NaMnVSe$_{3}$ [P2$_{1}$/m, #11] by r2SCAN => cell volume per atom 22 Å³ per atom
ScMn4P2 [P42/mnm] by r2SCAN => cell volume per atom 14 Å³ per atom
NaCu$_{4}$(AsO$_{4}$)$_{3}$ [C2/c, #15] by r2SCAN => cell volume per atom 12 Å³ per atom [experiment: volume 12.02 Å³/atom (diffraction)]
Tl2S [P31m] by r2SCAN+rVV10 => cell volume per atom 29 Å³ per atom [experiment: Tl2S (R3): volume 28.91 Å³/atom (diffraction)]
Ru$_{2}$FeAl [P4/mmm, #123] by r2SCAN => cell volume per atom 13 Å³ per atom
BaAu$_{10}$Sn [Pmmm, #47] by r2SCAN => cell volume per atom 21 Å³ per atom
ZrFe$_{3}$Zn$_{9}$ [C2/m, #12] by r2SCAN => cell volume per atom 14 Å³ per atom
Ac2NTeF [I-4m2] by r2SCAN+rVV10 => cell volume per atom 25 Å³ per atom
MgCu4As2 [P42/mnm] by r2SCAN => cell volume per atom 15 Å³ per atom
Li$_{3}$SmBi$_{2}$S$_{6}$ [C2/m, #12] by r2SCAN => cell volume per atom 22 Å³ per atom
Cu$_{12}$GaAl$_{3}$ [P4/mmm, #123] by r2SCAN => cell volume per atom 12 Å³ per atom
Pb$_{2}$MoO$_{3}$F$_{4}$ [Cc, #9] by r2SCAN => cell volume per atom 15 Å³ per atom
Y2NiZn2 [C2/m] by r2SCAN => cell volume per atom 20 Å³ per atom
C$_{9}$H$_{6}$N$_{12}$S$_{4}$Zn$_{4}$ [R3m, #160] by r2SCAN+rVV10 => cell volume per atom 13 Å³ per atom [experiment: volume 13.61 Å³/atom (298 K, diffraction)]
Fe$_{5}$Ir [Cmmm, #65] by r2SCAN => cell volume per atom 12 Å³ per atom
Ca$_{8}$Rh$_{3}$Pt$_{2}$ [Cmmm, #65] by r2SCAN => cell volume per atom 25 Å³ per atom